Rb6Si10O23 (Amm2): theory against experiment

Volume
- calculated, r2SCANh: 15.68 Å³/atom
- calculated, r2SCAN: 15.75 Å³/atom
- calculated, r2SCAN+rVV10: 15.39 Å³/atom
- measured: 15.73 Å³/atom (diffraction)